Calculated properties

- 4H(b)-TaSe2, bismuth at the tantalum position (site 1 of 2), 1 out of 16: r2SCAN+D3(BJ) lattice constant a 3.517 Å, lattice constant c 25.07 Å, mean distance from the doped site to its 6 nearest neighbours 2.748 Å, change in volume per atom 2.336 %
- lanthanum palladium zinc germanide (La2Pd3ZnGe4) in C222, tin at the germanium position (site 2 of 3), 1 out of 12: DFT (r2SCAN) lattice constant a 6.141 Å, lattice constant b 6.152 Å, lattice constant c 10.46 Å, mean distance from the doped site to its 4 nearest neighbours 2.639 Å, change in volume per atom 1.308 %
- Cr3Si-type Ti3Pt, lutetium at the platinum position, 1 out of 8: DFT (r2SCAN) lattice constant a 5.068 Å, mean distance from the doped site to its 12 nearest neighbours 2.966 Å, change in volume per atom 2.732 %
- La2Pd6BSn in C2/m: DFT (r2SCAN) lattice constant a 10.06 Å, lattice constant b 5.809 Å, lattice constant c 7.458 Å
- titanium manganese oxide (TiMnO4) in P2/c: DFT (r2SCAN) (remark: not the ground state) lattice constant a 4.411 Å, lattice constant b 5.393 Å, lattice constant c 4.868 Å
- W-Pt compound WPt8 in I4/mmm: DFT (r2SCAN) lattice constant a 8.385 Å, lattice constant c 3.909 Å
- indium gallium aluminum arsenide (In3Ga3AlAs7) in Cm, iron at the gallium position (site 2 of 3), 1 out of 9: DFT (r2SCAN) lattice constant a 18.07 Å, lattice constant b 4.139 Å, lattice constant c 10.12 Å, mean distance from the doped site to its 4 nearest neighbours 2.448 Å, change in volume per atom -0.117 %
- magnesium cobalt arsenide (MgCoAs) in Pnma, zinc at the magnesium position, 1 out of 8: DFT (PBEsol) lattice constant a 6.397 Å, lattice constant b 3.955 Å, lattice constant c 6.756 Å, mean distance from the doped site to its 16 nearest neighbours 2.938 Å, change in volume per atom -0.481 %
- MgGa2SnAs4 in I-42m: DFT (r2SCAN) lattice constant a 5.840 Å, lattice constant c 11.77 Å
- U-Re-Os-Al compound U4ReOsAl6 in P-3m1: DFT (PBEsol) lattice constant a 5.215 Å, lattice constant c 8.982 Å, density 11.70 g/cm³, mean distance to the nearest neighbour 2.762 Å, shortest distance between two atoms 2.599 Å
- Pb6SeTe5 in Pmmm, Sb substituting for Te (site 3 of 3), 1 in 10: DFT (r2SCAN) lattice constant a 4.547 Å, lattice constant b 6.460 Å, lattice constant c 13.75 Å, mean distance from the doped site to its 6 nearest neighbours 3.184 Å, change in volume per atom -0.966 %
- Ti-Rh compound Ti4Rh3 in R-3: DFT (r2SCAN) lattice constant a 11.59 Å, lattice constant c 5.349 Å
- 1T-PtS2 in P-3m1: r2SCAN+D3(BJ) lattice constant a 3.552 Å, lattice constant c 5.088 Å, density 7.743 g/cm³, mean distance to the nearest neighbour 2.387 Å, mean distance from Pt to its 6 nearest neighbours 2.387 Å; vs measured: a = 3.544, c = 5.029 Å (CdI2 type), density 7.85 g/cm³ (300 K)
- wurtzite-derived ZnSiN2, palladium at the silicon position, 1 out of 8: hybrid DFT (HSE06) lattice constant a 5.324 Å, lattice constant b 6.274 Å, lattice constant c 5.071 Å, mean distance from the doped site to its 4 nearest neighbours 1.997 Å, change in volume per atom 2.827 %
- PbSnS2 in C2/m: DFT (r2SCAN) lattice constant a 7.218 Å, lattice constant b 4.167 Å, lattice constant c 27.34 Å
- Zr-Cu-Ga compound ZrCuGa in P-6m2, hafnium at the zirconium position (site 1 of 2), 1 out of 12: DFT (r2SCAN) lattice constant a 4.160 Å, lattice constant c 6.594 Å, mean distance from the doped site to its 14 nearest neighbours 2.929 Å, change in volume per atom -0.247 %
- terbium nickel silicide (TbNi2Si2) in I4/mmm, gallium at the silicon position, 1 out of 10: DFT (PBEsol) lattice constant a 3.930 Å, lattice constant c 9.459 Å, mean distance from the doped site to its 5 nearest neighbours 2.378 Å, change in volume per atom 1.030 %
- calcium magnesium antimonide (CaMgSb) in I4/mmm: DFT (r2SCAN) lattice constant a 4.459 Å, lattice constant c 16.12 Å, density 3.858 g/cm³, mean distance to the nearest neighbour 3.122 Å, shortest distance between two atoms 3.080 Å
- Cu2ZnSiS4 in Pc: hybrid DFT (HSE06) lattice constant a 6.147 Å, lattice constant b 6.415 Å, lattice constant c 9.653 Å; vs measured: a = 6.134 Å (synchrotron powder X-ray diffraction, on the paper's own axes)
- Na2NbF6 in P42/mnm, V substituting for Nb, 1 in 4: DFT (r2SCAN) lattice constant a 4.996 Å, lattice constant c 10.13 Å, mean distance from the doped site to its 6 nearest neighbours 1.929 Å, change in volume per atom -1.380 %
- HfSTe in P-3m1, Bi substituting for Te, 1 in 8: r2SCAN+D3(BJ) lattice constant a 3.743 Å, lattice constant c 12.92 Å, mean distance from the doped site to its 3 nearest neighbours 3.008 Å, change in volume per atom -0.249 %
- Tl2HSBr, (100)-oriented film, thickness ≈ 12 Å, indices referred to the ordered cell: DFT (PBEsol) lattice constant a 4.528 Å, lattice constant b 9.291 Å, height between the outermost atoms 10.66 Å
- ζ-Nb2O5: DFT (r2SCAN) lattice constant a 12.79 Å, lattice constant b 4.893 Å, lattice constant c 5.578 Å, β of the conventional cell 104.6 °; vs measured: a = 12.73 Å (crystal structure determination, on the paper's own axes)
- Mg-Zr-Cd compound Mg2Zr2Cd in I4/mmm: DFT (r2SCAN) lattice constant a 3.169 Å, lattice constant c 21.78 Å, density 5.217 g/cm³, mean distance to the nearest neighbour 3.108 Å, mean distance from Cd to its 12 nearest neighbours 3.122 Å